DFT results

Compound	Space group	System	Functional	Remark	Result	lab value
Mg3SeTe2	Imm2	+1.5% biaxial strain in the (010) plane	r2SCAN	-	length of lattice vector a 4.513 Å; lattice parameter b 13.19 Å; unit-cell edge length c 6.361 Å; mass density 3.572 g/cc; mean NN distance 2.669 Å; minimum first-shell distance around Te 2.800 Å	-
MnCoTe₂	#164	-	PET-OMat-S (machine-learned potential)	-	stiffness matrix element C44 35.38 GPa; Poisson's ratio (Hill) 0.256; longitudinal wave velocity of the polycrystalline aggregate 3.424 km/s; transverse elastic wave velocity in the polycrystal 1.962 km/s; θD^el 239.3 K	-
2H-TaS2	P63/mmc	-	r²SCAN+D3(BJ)	-	atomic volume 19.5 A^3/atom	volume = 19.18 Å³/atom (diffraction)
ordered GeSe₀.₅Te₀.₅	-	2D sheet, -2% uniaxial strain in its plane, at right angles to a shortest lattice vector	PBE0@PBE	-	calculated smallest direct gap 1.670 eV	-
Nb₂MnB₂	#127	-	MACE-MPA-0 (machine-learned potential)	without LO-TO splitting	highest Γ-point phonon frequency 665 cm⁻¹	-
HfFeCoNi	#25	-	r2SCAN	-	D(E) averaged from about 0.2 eV below to about 0.2 eV above EF 0.638 states/eV per atom; ⟨vF⟩ 2.937 10⁵ m/s; spin polarization near the Fermi level -54.48 %; max. atomic spin moment ms 2.878 μ_B	-
scheelite-type SrWO₄	-	-	PBEsol	doubtful	directionally averaged hole effective mass (harmonic mean) 2.406 m0	-
In4ISe2S	Cm	at 2 GPa	PBEsol	-	calculated energy band gap 0.00 eV	-
PdNi₃Ge₂Si₂	#6	-	PBE	-	atomic volume 13.8 A^3/atom	-
α-Sn	Fd-3m	+0.8% uniaxial strain along [001]	GFN1-xTB (tight binding)	-	lowest q = 0 optical phonon frequency ν_opt (minus sign if imaginary) 213.5 cm⁻¹	-
zincblende TaN	#216	-	LDA	doubtful	atomic volume 12.8 A^3/atom	TaN (P6/mmm): volume = 11.28 Å³/atom (diffraction)
MoSiC₂	#115	+2% biaxial strain in the (001) plane	LDA	doubtful	strain-induced change in total energy 7.809 meV/atom	-
Mn₂FePd₃	#65	+3.6% shear strain between [100] and [001]	LAK	-	D(E) averaged from about 0.2 eV below to about 0.2 eV above EF 0.466 states/eV per atom; spin polarization near the Fermi level -49.48 %; max. atomic spin moment ms 3.943 μ_B	-
ordered Si₀.₅Sn₀.₅	#221	-	PBE	-	atomic volume 21.3 A^3/atom	-
ordered In₀.₅Ga₀.₅Se	-	2D sheet, on the lattice of InGaS2	HSE06@PBE	doubtful	ionisation energy 6.22 eV	-
SrSnO₃	#221	at 20 GPa	PBEsol	-	lowest q = 0 optical phonon frequency ν_opt (minus sign if imaginary) 119.5 cm⁻¹	-
FeSi-type RuSi	-	at 6 GPa	PET-OMat-S (machine-learned potential)	without LO-TO splitting	highest Γ-point phonon frequency 440 cm⁻¹	-
ordered GaSe₀.₅S₀.₅	#187	-	LDA	-	atomic volume 22.3 A^3/atom	-
LaNbO₄	#115	on the lattice of YNbO4	r²SCAN+D3(BJ)-ATM	-	effective mass of electrons 0.78 m0	-
Ga₂Al₃NP₄	#8	-0.5% biaxial strain in the (100) plane	PBEsol	-	atomic volume 17.8 A^3/atom	-
SrMg3	P63/mmc	+1.5% biaxial strain in the (0001) plane	PBEsol	-	atomic volume 29.7 A^3/atom	-
ScTaGa₂As₂	#22	-	r2SCAN	-	D(E) averaged from about 0.2 eV below to about 0.2 eV above EF 0.364 states/eV per atom	-
Al₄PSbAs₂	#82	+2.4% biaxial strain in the (110) plane	r2SCAN	-	atomic volume 24.6 A^3/atom	-
B2 LuAu	#221	-	AM05	-	ΔEf -0.85 eV atom⁻¹	-